When PtNiSi2 (space group P4mm, no. 99) is calculated with DFT-LDA, the a-axis length is 3.253 angstrom, the length of lattice vector c is 4.824 angstrom, the ρ_calc is 10.08 g cm⁻³, the mean nearest-neighbour distance is 2.337 angstrom and the separation of the closest pair of atoms is 2.292 angstrom.
We ran MACE-MPA-0+D3(BJ) (machine-learned potential) on MgCdIn4O8 (space group F-43m, no. 216) and found that its bulk modulus is 132 GPa.
We ran DFT-LDA on CaBi2 (space group Cmcm) (remark: doubtful) and found that its near-Fermi-level density of states (DOS, window half-width ≈ 0.2 eV) is 0.402 states/eV per atom.
When a neutral missing S atom (v_S) (site 1 of 3) in Zr2S3Te (space group P3m1, no. 156) (24-atom cell, from the pure elements) is calculated with DFT-LDA (remark: doubtful: it includes the strain energy of another functional's geometry), the defect formation energy is 1.86 eV.
We ran DFT-LDA on a freestanding sheet of WMoS2Se2 (space group Pm, no. 6) (1 layer) (remark: doubtful) and found that its electron affinity (EA) is 4.56 eV.
When the (100) surface of RhIrO4 (space group Cmmm, no. 65) (6.4 Å film) is calculated with r2SCAN meta-GGA (remark: doubtful: it includes the strain energy of another functional's geometry), the surface energy γ is 1.84 J m⁻².
We ran DFT (PBEsol) on a (0001) surface slab of TaGe2 (about 9 Å thick) and found that its a-axis length is 4.942 angstrom, its b lattice parameter is 8.559 angstrom, its mean nearest-neighbour distance is 2.614 angstrom and its vertical height h between the lowest and highest atoms is 7.093 angstrom.
When a neutral missing Ni atom (v_Ni) in Fe2PtNi (space group Cmmm, no. 65) (32-atom cell) is calculated with DFT (PBEsol), the near-Fermi-level density of states (DOS, window half-width ≈ 0.4 eV) is 0.826 states/eV per atom, the spin polarization near the Fermi level is -37.88 %, the M_tot per cell is 50.97 μB and the maximum atom-resolved spin moment is 2.761 μB.
When P substituting for As in chalcopyrite ZnGeAs2 (space group I-42d) (1 in 16) is calculated with DFT-LDA (remark: doubtful: it includes the strain energy of another functional's geometry), the energy of substitution is -0.15 eV.
Measurements on Ba (Im-3m) find a volume of 62.50 Å³/atom (5 K, diffraction). We ran DFT (PBEsol) on Ba (space group Im-3m, no. 229) and found that its volume per atom is 58.1 Å3/atom.
We ran DFT (PBEsol) on the (11-20) surface of ZrTaC2 (space group R-3m) (6.4 Å film) and found that its surface energy γ is 3.54 J m⁻².
When a freestanding sheet of ZnSn3O4 (space group I4mm, no. 107) (3 layers) is calculated with r2SCAN+D3(BJ), the CBM effective mass is 1.00 mₑ.